Simulation summary

| Formula | Space group | Case | Theory | Result | experimental value |
|---|---|---|---|---|---|
| trigonal Cd2Zn2S3Te | #156 | - | Stillinger-Weber (force field) | G_H 31.59 GPa; Hill-averaged Young's modulus 84.26 GPa; stiffness matrix element C11 143.2 GPa; stiffness matrix element C12 65.78 GPa; stiffness matrix element C13 61.34 GPa; stiffness matrix element C33 106.5 GPa | - |
| rock-salt gadolinium(III) nitride | - | biaxially strained by -1.5% in the (001) plane | DFT (PBEsol) | density of states within about 0.2 eV of the Fermi energy 0.067 states/eV per atom; electron spin polarization in an energy window around E_F 61.73 %; largest on-site spin moment 6.809 μ_B; energy difference ΔE with respect to the unstrained lattice 8.166 meV atom⁻¹; average in-plane normal stress (+ tensile, − compressive) -5.902 GPa | GdN (Fm-3m): ordered moment 7 μB (film, 79.4 nm, for Gd, SQUID saturation magnetisation) |